ScGaN2 (R-3m), +1% biaxial strain in the (10-10) plane by GGA-PBE → average volume per atom 10.8 Å³/atom
tetragonal Ti2CN (P4/mmm), uniaxial [100] strain of -1.6% by GFN1-xTB (tight binding) → strain energy 2.410 meV atom⁻¹, uniaxial stress (tension positive) -5.332 GPa
orthorhombic IrPtGe2 (Pmc2_1), (010) plane strained biaxially by -2.4% by GGA-PBE → lattice parameter a 3.635 Å, b 6.442 Å, unit-cell edge length c 5.471 Å, ρ_calc 13.81 g/cm3, nearest-neighbor distance averaged over all atoms 2.480 Å, shortest bond length from Ge to its first coordination sphere 2.473 Å
monoclinic Hf4Zr2CS5 (Cm) by GGA-PBE → formation energy per atom -1.36 eV atom⁻¹
hexagonal HfZr2N3 (P-6m2), (0001) plane strained biaxially by +0.5% by PET-OMAD-S (machine-learned potential) → strain energy 0.940 meV atom⁻¹, direction-averaged in-plane stress σip (positive for tension) 2.566 GPa
tetragonal NbNi9Ga2 (P4/mmm), (001) plane strained biaxially by +1% by GGA-PBEsol → average volume per atom 11.3 Å³/atom
CsCl-type CoFe by GGA-PBE → density of states within about 0.2 eV of the Fermi energy 0.719 states/eV per atom, ⟨vF⟩ 3.431 10⁵ m/s, spin polarisation near the Fermi level -61.63 %, maximum local spin moment 2.769 μ_B, polarization-averaged intraband plasma energy 6.383 eV, ρ0λ averaged over transport directions 7.580 10⁻¹⁶ Ω m² [experiment: ordered moment = 2.8 μB (for Fe, ordered alloy, approximate, neutron diffraction and magnetization)]
monoclinic Pt4SSe4Te3 (Cm), (001) plane strained biaxially by +2.4% by PBE+D3(BJ) → density of states within about 0.4 eV of the Fermi energy 0.321 states/eV per atom, strain energy 9.884 meV atom⁻¹, direction-averaged in-plane stress σip (positive for tension) 2.990 GPa
tetragonal Hf3NbO8 (I-42m) by DFT-LDA → theoretical energy band gap 0.00 eV
cubic SrTiO3 (Pm-3m), uniaxial [111] strain of +1.2% by rigid-ion Morse (force field) → average volume per atom 12.2 Å³/atom [experiment: unstrained SrTiO3 (Pm-3m): volume = 11.85 Å³/atom (diffraction)]
rhombohedral YSc2Al2N5 (R-3m) by MACE-MPA-0 (machine-learned potential) → modulus of rigidity (Hill average) 123.1 GPa, Young's modulus E in the Hill approximation 307.3 GPa, single-crystal elastic constant C11 380.7 GPa, single-crystal elastic constant C12 133.6 GPa, single-crystal elastic constant C13 88.95 GPa, single-crystal elastic constant C33 446.3 GPa
tetragonal ordered Mg0.5Zn0.5O (P4/mmm), uniaxial [100] strain of +1% by GW (G₀W₀@PBE) → theoretical direct band gap 4.880 eV [experiment: Mg0.5Zn0.5O (alloy, P63mc): band gap = 4.5 eV (film)]
Cr4GeS8 (F-43m) by RPBE (remark: doubtful: the gap is so narrow that the bands may be crossed or inverted) → theoretical direct band gap 0.295 eV
orthorhombic IrCoAl4 (Cmmm) by GGA-PBE → density of states within about 0.2 eV of the Fermi energy 0.420 states/eV per atom
α-BeBr2, uniaxial [001] strain of -1.2% by PBE+D3(BJ) → static dielectric constant κ 4.1
3R-TaS2 (R3m) by PBE+D3(BJ) → density of states within about 0.2 eV of the Fermi energy 0.728 states/eV per atom, ⟨vF⟩ 2.787 10⁵ m/s, polarization-averaged intraband plasma energy 3.040 eV, unscreened plasma energy in the basal plane 3.695 eV, Drude plasma energy ħω_p along the c axis 0.649 eV, ρ0λ averaged over transport directions 16.23 10⁻¹⁶ Ω m² [experiment: TaS2 (P63/mmc): plasma energy = 2.98 eV (roughly, in the basal plane, from the integrated optical conductivity, on a single crystal), plasma energy = 2.98 eV (single crystal, in the basal plane, in-plane reflectivity)]